DFT results

Ba2MgInAl6 (space group C222) was studied in rev-vdW-DF2, where its density of states N(E) averaged over approximately E_F ± 0.4 eV equals 0.295 states/eV per atom.
Within r2SCAN, trigonal MoHfVC3 (space group P-3m1) is found to have a crystal density of 9.515 g/cc, an average nearest-neighbor distance ⟨d_NN⟩ of 2.165 Å, a lattice constant a of 3.100 Å, a lattice parameter c of 15.16 Å and a mean bond length between the Mo site and its 6 nearest neighbours of 2.188 Å.
Within HSE06, CsKCl2 (space group R-3m) (on the lattice of CsAgCl2) is found to have a calculated energy band gap of 4.18 eV.
tetragonal GaRh6Mo (space group P4/mmm) was studied in r2SCAN, where its bulk resistivity at room temperature equals 14.9 micro-ohm cm.
Within r2SCAN+rVV10, BaSrPd2Ag (space group C2) is found to have a density of states N(E) averaged over approximately E_F ± 0.4 eV of 0.368 states/eV per atom and a mixing enthalpy with respect to Immm Sr2Pd2Ag and Immm Ba2Pd2Ag of 6.272 meV/atom.
Within PBEsol, hexagonal ordered Ba0.5Sr0.5As (space group P-6m2) (remark: without LO-TO splitting) is found to have a highest Γ-point phonon frequency of 196 cm⁻¹.
MgHg2Se2Te (space group Cmc21) was studied in HSE06, where its calculated E_g^dir equals 0.431 eV.
InGaAl2Sb2As2 (space group Cm) (+3.6% uniaxial strain along [010], other dimensions held) was studied in HSE06, where its calculated E_g^dir equals 0.856 eV, its strain-induced change in total energy equals 11.43 meV/atom and its uniaxial stress (tension positive) equals 3.621 GPa.
hexagonal AlHf2 (space group P63/mmc) was studied in rev-vdW-DF2, where its density of states N(E) averaged over approximately E_F ± 0.2 eV equals 0.890 states/eV per atom.
Within LDA, SrVNO2 (space group Ima2) is found to have a calculated energy band gap of 0.00 eV.
Within r2SCAN, L12 TiPd3 (space group Pm-3m) (-1.5% uniaxial strain along [111]) is found to have a V/N of 14.6 Å3/atom. In the lab, unstrained TiPd3 (Pm-3m) shows a volume of 13.94 Å³/atom (diffraction).
tetragonal Ni2CuMgC (space group P4/mmm) was studied in r2SCAN, where its lowest zone-center optical phonon frequency (negative if imaginary) equals 120.0 cm⁻¹.
CaSnTe2 (space group P4/mmm) was studied in r2SCAN, where its orientationally averaged effective hole mass (harmonic average) equals 0.049 m_0.
orthorhombic Sn3InAu4 (space group Pmm2) (fixed Au4AgSn3 cell) was studied in HSE06, where its lowest zone-center optical phonon frequency (negative if imaginary) equals 30.41 cm⁻¹.
rhombohedral Sb6O8S (space group R-3) was studied in optPBE-vdW, where its orientationally averaged effective hole mass (harmonic average) equals 1.211 m_0.
Within GAM, Ba2Sr2P2O (space group I4/mmm) is found to have an average electron effective mass of 0.27 m_0.
Within r2SCAN, HgZnSe2 (space group Pmc21) is found to have an average electron effective mass of 0.05 m_0.
orthorhombic SnNi2Zr2 (space group Cmmm) (biaxial ε_∥ = +1.5%, (010) plane) was studied in r2SCAN+SOC, where its density of states N(E) averaged over approximately E_F ± 0.2 eV equals 0.614 states/eV per atom, its strain-induced change in total energy equals 5.571 meV/atom and its mean in-plane stress σ_∥ (positive = tensile) equals 3.318 GPa.
Within HSE06, monoclinic ZnC2N2S2 (space group C2/m) is found to have an average electron effective mass of 1.08 m_0.
PNO2F6 (space group Cmmm) was studied in HSE06+D3 (remark: doubtful: two programs disagree under rVV10), where its V/N equals 12.2 Å3/atom.
Within r2SCAN, orthorhombic CuCsClBr (space group Cmcm) is found to have a static dielectric constant κ of 6.4.
tetragonal Ti2WTa2 (space group I4mm) was studied in PBEsol (remark: without LO-TO splitting), where its highest Γ-point phonon frequency equals 236 cm⁻¹.
hexagonal Ti5Zn (space group P-6m2) (fixed MgTi5 cell) was studied in r2SCAN, where its density of states N(E) averaged over approximately E_F ± 0.2 eV equals 0.882 states/eV per atom, its free-carrier plasma energy averaged over all directions equals 3.159 eV, its Drude ħω_p (ab-plane component) equals 3.713 eV, its Drude plasma energy ħω_p along the c axis equals 1.540 eV, its mean ρ_0 × λ over crystal directions equals 17.61 10⁻¹⁶ Ω m² and its ρλ figure of merit for basal-plane transport equals 12.87 10⁻¹⁶ Ω m².
Within SevenNet-l3i5 (machine-learned potential), monoclinic Hf3Ba3Sb5P (space group Cm) is found to have a polycrystalline transverse sound velocity of 1.744 km s⁻¹ and a Debye temperature Θ_D from the average sound velocity of 184.0 K.
Within rev-vdW-DF2, monoclinic BiSb3STe5 (space group Pm) (remark: doubtful: the gap is so narrow that the bands may be crossed or inverted) is found to have a calculated E_g^dir of 0.064 eV.
trigonal GaZn2Sc3 (space group P-3m1) was studied in PBEsol, where its density of states N(E) averaged over approximately E_F ± 0.2 eV equals 0.796 states/eV per atom.
rhombohedral GaSb (gallium antimonide) (space group R-3m) (+1% [0001] uniaxial strain) was studied in r2SCAN, where its calculated energy band gap equals 0.18 eV. In experiments on unstrained GaSb (phase not stated), the band gap is 0.7 eV (direct, Γ15v-Γ1c transition).
monoclinic AcSr2NaTe2Se2 (space group P2/m) was studied in PBEsol (remark: doubtful), where its static dielectric constant κ equals 14.7.
BaB2GeO6 (space group R-3) was studied in PBEsol (remark: without LO-TO splitting), where its highest Γ-point phonon frequency equals 1220 cm⁻¹.
BeCdO2 (space group I-42d) (+2% uniaxial strain along [100], other dimensions held) was studied in r2SCAN, where its strain-induced change in total energy equals 3.070 meV/atom and its uniaxial stress (tension positive) equals 5.024 GPa.
tetragonal AuAgBeSiS4 (space group I-4) was studied in r2SCAN+SOC, where its heat of formation equals -0.58 eV per atom.
tetragonal TaCeSbO (space group P4/nmm) was studied in SevenNet-l3i5 (machine-learned potential), where its heat of formation equals -1.42 eV per atom.